Computed values

Within DFT (r2SCAN), Ti3In4 [I4/mmm] is found to have a computed E_gap of 0.0 eV.
Within hybrid DFT (HSE06), RbClF2 [P4/mmm] is found to have a computed E_gap of 4.5 eV.
Cs2TlSb3O6 [C2] was studied in an optimally tuned hybrid with spin-orbit coupling, where its computed E_gap equals 3.6 eV.
Na2HgO2 [I4/mmm] was studied in hybrid DFT (HSE06), where its computed E_gap equals 2.9 eV.
KAuSe [Cmme] was studied in hybrid DFT (HSE06), where its computed E_gap equals 3.1 eV.
CsTlWO4 [C2/m] was studied in DFT (r2SCAN), where its computed E_gap equals 4.5 eV.
Within DFT (PBEsol), TlCuThTe3 [Cmcm] is found to have a computed E_gap of 1.0 eV.
NaAgF4 [I4/mcm] was studied in hybrid DFT (HSE06), where its computed E_gap equals 3.7 eV.
LiClF2 [C2] was studied in DD-r2SCANH, where its computed E_gap equals 7.4 eV.
Rb2CuTaS4 [Fddd] was studied in r2SCAN+rVV10, where its computed E_gap equals 2.2 eV.
K2TiP2 [Ibam] was studied in hybrid DFT (HSE06), where its computed E_gap equals 1.1 eV.
Within DFT (r2SCAN), NaBaNiGa [Cmcm] is found to have a computed E_gap of 0.0 eV.
Within hybrid DFT (HSE06), NaCuZrSe3 [Cmcm] is found to have a computed E_gap of 0.9 eV. As measured, NaCuZrSe3 (Pnma) has an optical gap of 1.0 eV (at an unstated temperature, by diffuse reflectance, on a powder).
Within hybrid DFT (HSE06), CaPa2N4 [Pnma] is found to have a computed E_gap of 2.8 eV.
Cd2P2Se6 [R-3] was studied in hybrid DFT (HSE06), where its computed E_gap equals 2.1 eV. Experimentally, it has a band gap of 2.28 eV (rhombohedral).
Cs2Pd [P6_3/mmc] was studied in DFT (r2SCAN), where its computed E_gap equals 1.4 eV.
Within DD-r2SCANH with spin-orbit coupling, Zn(NO3)2 [Pa-3] is found to have a computed E_gap of 7.9 eV.
Within hybrid DFT (HSE06), Cs2ScInBr6 [Fm-3m] is found to have a computed E_gap of 3.0 eV.
Within DFT (r2SCAN), LiTl4F5 [I4/m] is found to have a computed E_gap of 2.9 eV.
Within hybrid DFT (HSE06), PbGa2SiS6 [P1] is found to have a computed E_gap of 3.3 eV.
KInCl2 [Cmcm] was studied in DD-r2SCANH with spin-orbit coupling, where its computed E_gap equals 2.6 eV.
Within DFT (r2SCAN), ilmenite-type lithium niobate is found to have a computed E_gap of 4.4 eV. As measured, LiNbO3 (trigonal, R3c) has a band gap of 4.2 eV (single crystal).
AlAsO4 [I41md] was studied in hybrid DFT (HSE06), where its computed E_gap equals 3.0 eV.
Within DFT (r2SCAN), Th3RhAl3Si2 [P-62m] is found to have a computed E_gap of 0.0 eV.